Calculated properties

We ran HSE06@PBE on Li2BiAsF12 (space group P-1) (+1% uniaxial strain along [001]) and found that its calculated minimum direct band gap is 4.901 eV.
When YAlN2 (space group P3m1) is calculated with GW (G0W0 from PBE), the calculated minimum direct band gap is 3.404 eV.
We ran r2SCAN+rVV10 on germanium(IV) fluoride (space group I4/mmm) and found that its calculated minimum direct band gap is 4.869 eV.
When 3C-aluminum nitride is calculated with rVV10, the calculated minimum direct band gap is 3.970 eV. When AlN (F-43m) is measured, the smallest direct gap is 5.93 eV (film, spectroscopic ellipsometry).
When Zn6CdO7 (space group R3m) (fixed MgZn6O7 cell) is calculated with LDA (remark: doubtful: the gap is so narrow that the bands may be crossed or inverted), the calculated minimum direct band gap is 0.131 eV.
When a 2D slab of germanium monosulfide (fixed GeSe cell) is calculated with HSE06@PBE, the calculated minimum direct band gap is 2.378 eV.
When KYF4 (space group R-3m) is calculated with GW (G0W0 from PBE), the calculated minimum direct band gap is 10.45 eV.
We ran HSE06@PBE on PbSi7C8 (space group P3m1) and found that its calculated minimum direct band gap is 1.543 eV.
We ran rev-vdW-DF2 on Al4Se3S (space group P3m1) (fixed Ga4Se3S cell) and found that its calculated minimum direct band gap is 1.782 eV.
When willemite-II silicon nitride (+1% biaxial strain parallel to (001)) is calculated with PBE0@PBE, the calculated minimum direct band gap is 6.386 eV. Experiment gives unstrained Si3N4 (γ, spinel, Fd-3m) a band gap of 5.05 eV (direct).
When ZrHf3O8 (space group Amm2) is calculated with HSE06@PBE, the calculated minimum direct band gap is 6.448 eV.
When ScInN2 (space group I-42d) is calculated with PBE, the calculated minimum direct band gap is 2.366 eV.
We ran r2SCAN+D3(BJ) on Ga2SeS (space group P6_3mc) (-1% biaxial strain parallel to (0001)) and found that its calculated minimum direct band gap is 2.030 eV.
We ran r2SCAN+D3(BJ) on BiBaLi (space group P-62m) (+1% axial strain in the [0001] direction) and found that its calculated minimum direct band gap is 0.946 eV.
When Mg3AsH3 (space group Pm-3m) (on the lattice of Mg3PH3) is calculated with WC, the calculated minimum direct band gap is 2.448 eV.
We ran TASK on ZrHf2O6 (space group I4/mmm) (8 GPa) and found that its calculated minimum direct band gap is 5.003 eV.
We ran PBEsol on HfTiPb2O6 (space group I4mm) and found that its calculated minimum direct band gap is 2.579 eV.
We ran PBE0@PBE on AlGa3In2P6 (space group Cm) (-3% axial strain in the [010] direction) and found that its calculated minimum direct band gap is 2.671 eV.
We ran HSE06 on 1T-GeS2 (space group P-3m1) and found that its calculated minimum direct band gap is 2.054 eV.
When Cd2SeTe (space group R3m) (-3% biaxial strain parallel to (0001)) is calculated with r2SCAN, the calculated minimum direct band gap is 0.422 eV.
When LiSbSe2 (space group R-3m) is calculated with PBEsol, the calculated minimum direct band gap is 0.546 eV.
When strontium fluoride (space group Pnma) (+3.6% [001]/[010] shear strain) is calculated with PBE, the calculated minimum direct band gap is 6.959 eV.
When SnSrS3 (space group Pnma) (+4.5% axial strain in the [100] direction) is calculated with HSEsol (remark: doubtful: the step to a band edge, which was taken from another method's bands, may not hold here), the calculated minimum direct band gap is 1.873 eV.
When InTlTeSe (space group Ima2) is calculated with r2SCAN, the calculated minimum direct band gap is 0.969 eV.